Simulation summary

| Crystal | Space group | Functional | Remark | Calculated band gap [eV] | expt. |
|---|---|---|---|---|---|
| HgCoNpO6 | P-31c | hybrid DFT (HSE06) | - | 2.03 | - |
| MgP4O11 | P21/c | hybrid DFT (HSE06) | - | 7.31 | - |
| Ra₂UO₂(PO₄)₂ | C2/m | hybrid DFT (HSE06) | - | 4.22 | - |
| chalcopyrite silver selenogallate | I-42d | hybrid DFT (HSE06) | - | 1.44 | band gap 1.7 eV (optical absorption edge) |
| nickel dithiocyanate (Ni(SCN)₂) | C2/m | hybrid DFT (HSE06) | - | 2.95 | band gap 2.5 eV (powder, diffuse reflectance) |
| PbTiF6 | R-3m | hybrid DFT (HSE06) | - | 6.01 | - |
| SnNS | P2₁/c | hybrid DFT (HSE06) | - | 1.94 | - |
| LaCrO₄(OH) | P2₁/c | hybrid DFT (HSE06) | - | 3.93 | - |
| SrCaO2 | R-3m | GW (G0W0 from r2SCAN) | - | 5.88 | - |
| K₄MgZnSn₂ | C2/m | hybrid DFT (HSE06) | - | 0.53 | - |
| lithium lutetium orthosilicate (LiLuSiO₄) | Pnma | hybrid DFT (HSE06) | - | 6.61 | - |
| C₂₂H₄₂Si₂ | P-1 | hybrid DFT (HSE06) | - | 4.60 | - |
| Fe4GeO8 | C2/m | hybrid DFT (HSE06) | - | 3.55 | - |
| Na8TiAs4 | Fd-3m | hybrid DFT (HSE06) | - | 1.77 | - |
| C₄H₁₀CdCl₄F₆N₂ | C2/c | hybrid DFT (HSE06) | - | 5.17 | - |
| Ta2VO6 | C2/m | GW (G0W0 from r2SCAN) | - | 2.38 | - |
| yttrium oxide nitrate (YO(NO₃)) | Pcca | hybrid DFT (HSE06) | - | 4.53 | - |
| Fr₂LiSbBr₆ | Fm-3m | r2SCAN+rVV10 | - | 2.61 | - |
| calcium metagermanate (CaGeO₃) | P-1 | hybrid DFT (HSE06) | - | 5.22 | - |
| YCuSe₂ | P-42₁m | hybrid DFT (HSE06) | - | 2.01 | - |
| Ca3Ni2Cu2Sb4 | P-3m1 | DFT (r2SCAN) | - | 0.00 | - |
| cupric selenite (CuSeO₃) | P-1 | r2SCAN+U | - | 1.65 | CuSeO3 (phase not stated): band gap 3.9 eV |
| Li₄CrPu₃S₈ | R-3m | hybrid DFT (HSE06) | - | 1.24 | - |
| K₃PbMg₂Cl₉ | P-3m1 | hybrid DFT (HSE06) | - | 5.17 | - |
| Zn4AsPI2 | I-4 | hybrid DFT (HSE06) | - | 2.59 | - |
| Pr₂H₂SeS | P-3m1 | DFT (r2SCAN) | 4f levels left out | 2.46 | - |
| Na4GeS4 | P-421c | hybrid DFT (HSE06) | - | 3.55 | - |
| BaCaGe | P4/nmm | DFT (r2SCAN) | - | 0.24 | - |
| Ni9CuSi2 | P4/mmm | DFT (r2SCAN) | - | 0.00 | - |
| BeVSi₂O₆ | C2/c | hybrid DFT (HSE06) | - | 3.98 | - |
| BaNb₃O₇N | Cm | hybrid DFT (HSE06) | - | 2.52 | - |
| C8H20Cu3N2O14P4 | P-1 | hybrid DFT (HSE06) | - | 4.02 | - |